First-principles data

- ZnC₂O₄·2H₂O in C2/c: HSE06 hybrid DFT calculated least direct gap 5.09 eV
- Hf₂MgO₅ in Cmcm: HSE06 hybrid DFT calculated least direct gap 6.44 eV, density 7.22 g/cm³, energy above competing phases 25 meV/atom
- MoNiO₄ in R3̄: r2SCAN+U+rVV10 calculated least direct gap 3.20 eV [observed: MoNiO4 (C2/m): smallest direct gap = 2.99 eV (single crystal, 295 K, optical absorption)]
- I₄K₂Pb in Pbam: HSEsol calculated least direct gap 3.64 eV, density 4.04 g/cm³
- Bi₄In₇S₁₈Tl in Pm: r2SCAN meta-GGA calculated least direct gap 1.71 eV
- Na13Ta3W2Se20 in Cc: HSE06 hybrid DFT calculated least direct gap 1.78 eV
- PdPtSe₂ in P4₂/m: HSE06 hybrid DFT calculated least direct gap 0.85 eV, calculated band gap with spin-orbit coupling 0.60 eV
- Ba4Sb2O in Pnma: HSE06 hybrid DFT calculated least direct gap 1.80 eV
- Gd₂O₇Si₂ in P1̄: HSE06 hybrid DFT calculated least direct gap 6.50 eV
- CCd₂O₄ in Pnma: HSE06 hybrid DFT calculated least direct gap 3.16 eV, calculated band gap with spin-orbit coupling 3.16 eV
- K6Si2H5S4F in P21: HSE06 hybrid DFT calculated least direct gap 4.42 eV, density 1.78 g/cm³, energy above competing phases 35 meV/atom
- NaS₄W in P1: r2SCAN+rVV10 calculated least direct gap 1.44 eV